Calculated properties

ZnLaCsSe3 in Cmcm, No. 63 by HSE06 -> computed least direct gap 3.07 eV, computed band gap with spin-orbit coupling 2.98 eV
C32H36FeN4 in P-1, No. 2 by HSE06 -> computed least direct gap 1.49 eV
W3ZrK2O12 in R-3m, No. 166 by HSE06 -> computed least direct gap 4.06 eV, computed band gap with spin-orbit coupling 3.85 eV, computed least direct gap with spin-orbit coupling 4.03 eV
CuAu-ordered InAlAs2 in P-4m2 by GW (G₀W₀@r²SCAN) -> computed least direct gap 1.72 eV, quasiparticle weight at valence top 0.77, quasiparticle weight at conduction bottom 0.79, computed band gap with spin-orbit coupling 1.62 eV, computed least direct gap with spin-orbit coupling 1.62 eV
NaN2O8 in P-1, No. 2 by HSE06 -> computed least direct gap 0.77 eV
BaTm2Te4 in Pnma by HSE06 (remark: 4f levels left out) -> computed least direct gap 1.34 eV, computed band gap with spin-orbit coupling 1.11 eV, computed least direct gap with spin-orbit coupling 1.11 eV
Bi4Ti3O12 in Aea2 by HSE06 -> computed least direct gap 4.04 eV, computed band gap with spin-orbit coupling 3.45 eV, computed least direct gap with spin-orbit coupling 3.62 eV [experimental value: band gap = 3.33 eV (orthorhombic layered perovskite (Aurivillius), powder, UV-vis diffuse reflectance spectroscopy)]
PuCs2F6 in P-3m1, No. 164 by HSE06 -> computed least direct gap 3.98 eV
KC3O4N3 in C2/m by GW (G₀W₀@r²SCAN) -> computed least direct gap 2.86 eV, quasiparticle weight at valence top 0.74, quasiparticle weight at conduction bottom 0.72
Ir2InO6 in P2_1/m, No. 11 by HSE06 -> computed least direct gap 0.63 eV
NpAcSr2N4 in P2/m, No. 10 by HSE06 -> computed least direct gap 1.17 eV
C12H17KO in P2_1, No. 4 by HSE06 -> computed least direct gap 3.89 eV, computed band gap with spin-orbit coupling 3.88 eV